We ran hybrid DFT (HSE06) on TiHfN2 in R-3m and found that its formation energy is -1.77 eV/atom. Measurements on VCu2RbS4 (Ama2) find a band gap of 1.45 eV (optical measurement). We ran LC-ωPBE on orthorhombic VCu2RbS4 in Ama2, No. 40 and found that its theoretical band gap is 7.11 eV. We ran hybrid DFT (HSE06) on monoclinic ordered InP0.5Sb0.5 in C2/m, No. 12 (remark: doubtful: it includes the strain energy of another functional's geometry) and found that its formation energy is 0.00 eV/atom. When monoclinic SnPbSTe in C2/m, No. 12 is calculated with HISS, the theoretical band gap is 0.46 eV.